First-principles data

- beta-lead(IV) oxide (P42/mnm, #136), biaxially strained by +0.5% in the (110) plane: r2SCAN meta-GGA (remark: without LO-TO splitting) highest phonon wavenumber at q = 0 (without LO–TO splitting) 631 1/cm [experimental value: unstrained PbO2 (P42/mnm): highest zone-centre phonon = 653 cm⁻¹ (Raman)]
- SnCd2GeP4 (I-4, #82): HSE06 hybrid DFT formation energy from the elements -0.2 eV/atom